First-principles data

[r²SCAN] YHO (yttrium hydride oxide) in No. 215: D_calc = 4.54 g/cm3, decomposition energy ΔEd (compound minus competing phases) = 44 meV/atom, cohesion energy = 5.56 eV per atom
[r²SCAN+rVV10] K6CoSe4 in P63mc: D_calc = 2.93 g/cm3, decomposition energy ΔEd (compound minus competing phases) = -9 meV/atom, cohesion energy = 3.10 eV per atom
[r²SCAN+rVV10] beta-sodium gallate: theoretical bandgap energy = 3.52 eV
[r²SCAN+rVV10] MoO2Cl2·H2O in No. 31: D_calc = 3.00 g/cm3, decomposition energy ΔEd (compound minus competing phases) = -5 meV/atom, cohesion energy = 4.18 eV per atom
[r²SCAN] Na3SbS3 in R3m: net magnetization = 0.00 μB/atom
[r²SCAN+rVV10] Sc2NbAlC in No. 123: highest ⁹³Nb NQR frequency = 39.58 MHz
[PBEsol, for the best-conducting or the mean polarisation] AgAl2 in No. 139, wavelength: 4000, thickness: 10: lowest plasmon energy ħω_p (highest-conductivity or averaged polarization) = 14.52 eV
[HSE] LiCuHfSe2S in Cmcm: theoretical minimum direct band gap = 1.37 eV, theoretical electronic band gap Eg with SOC included = 1.21 eV
[GGA-PBEsol] Ti2NbO4 in No. 139: enthalpy of formation = -2.63 eV per atom
[r²SCAN] ordered Na0.5Li1.5Ge in No. 62: D_calc = 2.90 g/cm3, decomposition energy ΔEd (compound minus competing phases) = -19 meV/atom, cohesion energy = 2.61 eV per atom, electronic DOS g(EF) = 0.17 per eV per atom
[r²SCAN+U] 2H-CuCoO2, temperature: 300: r2SCAN+U Boltzmann-transport lattice thermal conductivity κl along the highest-κ direction at room temperature = 130.39 W/(m K), minimum over directions of the lattice thermal conductivity κl at room temperature from Boltzmann transport using r2SCAN with a Hubbard U correction = 120.32 W/(m K), ratio of κph along the most conductive direction to that along the least conductive (300 K, Boltzmann equation, r²SCAN+U) = 1.08, r2SCAN+U BTE mean phonon thermal conductivity at room temperature neglecting phonon-isotope scattering = 126.69 W/(m K), mean relative phonon linewidth at room temperature (BTE, r2SCAN+U) = 1.0 %, off-diagonal share of the phonon thermal conductivity at room temperature in an r2SCAN+U BTE calculation = 0.0 %
[r²SCAN+rVV10, from the optical spectrum] Li11Cd7Sn2As8 in No. 115: Drude plasma energy ħω_p = 2.31 eV
[r²SCAN] TeO2 in Pnma (remark: without LO-TO splitting): maximum zone-center phonon frequency (no LO-TO splitting) = 796 1/cm [observed: TeO2 (P43212): highest zone-centre phonon = 786 cm⁻¹ (single crystal, 85 K, Raman scattering)]
[r²SCAN] LiTaMnAs in F-43m: cell volume per atom = 12.7 Å³ per atom
[r²SCAN+rVV10] YCr2Ga in No. 225: electron DOS mass = 1.89 m₀, smallest principal value of the conduction-band effective mass tensor = 0.45 m₀, electron effective mass in the heaviest direction = 0.45 m₀, CB to CB+1 separation ΔE at the CBM k-point = 1.12 eV, hole density-of-states effective mass = 1.51 m₀, lowest hole effective mass in any crystal direction = 0.78 m₀
[derived from perturbation theory for the dielectric response (r²SCAN)] Sr(ClO2)2 (strontium chlorite) in No. 12: birefringence in the layer plane = 0.228